Calculated properties

According to r2SCAN+D3(BJ), Ta₂PdS₆ (C2/m) (biaxial ε∥ = +1%, (100) plane) has a volume of 19.7 Å³ per atom. In experiments on unstrained Ta2PdS6 (C2/m), the volume is 19.25 Å³/atom (diffraction).
According to PBEsol, InCuGeS₃ (Ama2) has a volume of 19.0 Å³ per atom.
At the r2SCAN level, Sn₄SiGe₃ (R3m) shows a volume of 28.5 Å³ per atom.
According to r2SCAN, In3GaP4 (R-3m) (at 6 GPa) has a volume of 18.6 Å³ per atom.
According to PET-OMAD-S+D3(BJ) (machine-learned potential), C9H5N (P-1) (+0.75% biaxial strain in the (001) plane) has a volume of 10.5 Å³ per atom. As measured, unstrained C9H5N (P-1) has a volume of 11.57 Å³/atom (173 K, diffraction).
According to MS1, fluorite-type PtSn₂ (biaxial ε∥ = +0.75%, (111) plane) has a volume of 22.4 Å³ per atom. In the lab, unstrained PtSn2 (Fm-3m) shows a volume of 22.19 Å³/atom (diffraction).
At the MACE-MPA-0 (machine-learned potential) level, Sr4MgTe5 (I4/mmm) shows a volume of 35.9 Å³ per atom.
According to r2SCAN+rVV10, ZrTiSSe₃ (Pm) ([001] axis strained uniaxially by +1%) has a volume of 23.4 Å³ per atom.
At the MACE-MPA-0 (machine-learned potential) level, LaBiO₄ (C2/c) ([010] axis strained uniaxially by +0.5%) shows a volume of 15.3 Å³ per atom.
According to r2SCAN+rVV10, Ta3AgAu2Zn6 (Cmmm) has a volume of 15.5 Å³ per atom.
At the r2SCAN level, SnGe (Amm2) (-0.5% uniaxial strain along [100]) shows a volume of 23.2 Å³ per atom.
At the PET-MAD-S 1.6 (machine-learned potential) level, Pd₅AuSb (P4/mmm) shows a volume of 17.1 Å³ per atom.
According to OFR2, B2 NiAl (Pm3̄m) has a volume of 11.7 Å³ per atom. In the lab, it shows a volume of 11.96 Å³/atom (diffraction).
At the HSE12s level, MoNi₇ (P6̄m2) (biaxial ε∥ = +0.5%, (0001) plane) shows a volume of 10.9 Å³ per atom.
According to PBEsol, CrHfCN (P2₁/c) (remark: doubtful: it relaxed to a cell whose proportions differ from the given one's by over 8%) has a volume of 10.3 Å³ per atom.
At the HSE06+D3(BJ) level, 2H-NbSe₂ (remark: doubtful: a label or description may not fit the structure that was computed) shows a volume of 20.5 Å³ per atom. When NbSe2 (P63/mmc) is measured, the volume is 21.44 Å³/atom (diffraction).
According to PET-OMAD-S+D3(BJ) (machine-learned potential), Cu₂InAlS₂Se₂ (P1) has a volume of 20.3 Å³ per atom.
According to HSE06, EuZnIn (Imm2) (biaxial ε∥ = +1.6%, (001) plane) has a volume of 27.0 Å³ per atom.
According to MACE-MPA-0 (machine-learned potential), BaPtGe₂ (R3̄m) has a volume of 24.3 Å³ per atom.
At the MACE-MPA-0 (machine-learned potential) level, CaCoRuGe₂ (I4̄m2) ([001] axis strained uniaxially by +2.4%) shows a volume of 17.7 Å³ per atom.
According to r2SCAN, La2Zr2Se7 (Fd-3m) has a volume of 28.6 Å³ per atom.
According to EAM (force field), Fe₂Pt₃Ni₂ (Cm) has a volume of 12.3 Å³ per atom.
According to MS2, ScPd₂Pb (Fm3̄m) has a volume of 18.0 Å³ per atom.
At the OFR2 level, LaPd₆As (P4/mmm) shows a volume of 16.5 Å³ per atom.